{"compound": "NbV2C", "space_group": "Cmcm", "method": "PET-OMAD-S (machine-learned potential)", "volume per atom [Å3/atom]": 12}
{"compound": "cesium tetrafluoroarsenate(III)", "space_group": "C2", "method": "PBEsol+D3(BJ)", "volume per atom [Å3/atom]": 20, "measured": "CsAsF4 (P21): volume = 21.10 Å³/atom (diffraction)"}
{"compound": "Zn3SSe2", "space_group": "Cc", "method": "HSE06", "volume per atom [Å3/atom]": 22}
{"compound": "RhCo8", "space_group": "I4/mmm", "method": "PBEsol", "volume per atom [Å3/atom]": 11}
{"compound": "Zr3PdNiCuAl3", "space_group": "P-6", "method": "BEEF-vdW", "volume per atom [Å3/atom]": 17}
{"compound": "Rb2KRhCl6", "space_group": "P-3m1", "method": "PET-OMat-S+D3(BJ) (machine-learned potential)", "volume per atom [Å3/atom]": 32}
{"compound": "Ba4SrPbCa2Se6S2", "space_group": "P1", "method": "r2SCAN", "volume per atom [Å3/atom]": 31}
{"compound": "Y3Mn4Sn4", "space_group": "Immm", "method": "PBEsol", "volume per atom [Å3/atom]": 21}
{"compound": "TaNbCrFe", "space_group": "P4mm", "method": "PBEsol", "volume per atom [Å3/atom]": 14}
{"compound": "Zr4Pd4SnGeSi2", "space_group": "Pm", "method": "PBEsol", "volume per atom [Å3/atom]": 19}
{"compound": "Al2Ga3N3As2", "space_group": "C2", "method": "PBEsol", "volume per atom [Å3/atom]": 15}
{"compound": "Mo2CrRuN4", "space_group": "P-3m1", "method": "r2SCAN", "volume per atom [Å3/atom]": 10}